Calculated properties

According to r2SCAN, NaS in #221 has a calculated VBM–CBM gap of 0.00 eV.
According to PET-OMat-S (machine-learned potential), Ba2ZrPbO6 in Fm-3m (-3% biaxial strain in the (001) plane, other dimensions held) has an energy difference ΔE with respect to the unstrained lattice of 29.57 meV atom⁻¹ and an average in-plane stress (tensile positive) of -11.01 GPa.
According to GFN1-xTB (tight binding), In5GaN6 in Pmm2 has a lowest zone-center optical phonon frequency (negative if imaginary) of 55.41 cm⁻¹.
According to PET-OMat-S (machine-learned potential), CeZr in #166 (remark: without LO-TO splitting) has a highest Γ-point phonon frequency of 122 cm⁻¹.
At the PBE+U level, MnNi2V2O8 in #64 shows a ΔE_f of -2.02 eV per atom.
At the PBEsol level, Na2Si2Se5 in #63 (biaxially strained by -0.75% in the (100) plane) (remark: doubtful) shows an electron effective mass of 0.26 m_e.
At the LDA level, Ge2SSe in #11 (uniaxial strain ε = -1.5% along [010]) shows an electron effective mass of 0.18 m_e.
Measurements on unstrained BaMn2Sb2 (tetragonal ThCr2Si2-type, I4/mmm) find a band gap of 0.41 eV (four-probe electrical resistivity). At the PBE level, BaMn2Sb2 in I4/mmm (-1.2% uniaxial strain along [110]) (remark: not the ground state) shows a calculated VBM–CBM gap of 0.00 eV.
At the MACE-MPA-0 (machine-learned potential) level, Ta2NbMoC4 in #12 shows a ΔE_f of -0.44 eV per atom.
According to PBEsol, Co2Pd3Ni3Ge8 in #6 has an average DOS within approximately ±0.4 eV of the Fermi level of 0.391 states/eV per atom.
At the r2SCAN level, Ti2NbAlC2 in #156 shows a ΔE_f of -0.86 eV per atom.
As measured, RuAl (Pm-3m) has a density of 7.87 g/cm³ (CsCl type (B2), theoretical density) and a = 2.992 Å (quoted from Fleischer et al.). According to PBEsol, B2 RuAl in #221 has a density of 8.073 g/cc, an average nearest-neighbor distance of 2.577 angstrom, a cell length a of 2.975 angstrom and an average distance from the Ru site to its 8 nearest neighbors of 2.577 angstrom.
At the PBEsol level, ZnSO4 in #216 (under 4.5 GPa pressure) (remark: doubtful) shows a m_h* (harmonic average over directions) of 8.528 m_e.
According to PBE+U, Co3PO4F3 in #146 has a magnetic moment of 0.00 Bohr magnetons per atom.
At the PET-OMat-S (machine-learned potential) level, Co6AsP in C2 (remark: without LO-TO splitting) shows a highest Γ-point phonon frequency of 391 cm⁻¹.
According to PBEsol, a two-dimensional crystal of NbMoS4 (+1.5% in-plane uniaxial strain perpendicular to the shortest lattice vector) has a cell length a of 3.221 angstrom, a b-axis length of 5.688 angstrom, an average nearest-neighbor distance of 2.414 angstrom, a geometric thickness (center to center of the outermost atoms) of 3.106 angstrom, a shortest S–neighbor distance in the first coordination shell of 2.408 angstrom and a longest S bond length in the first coordination shell of 2.468 angstrom.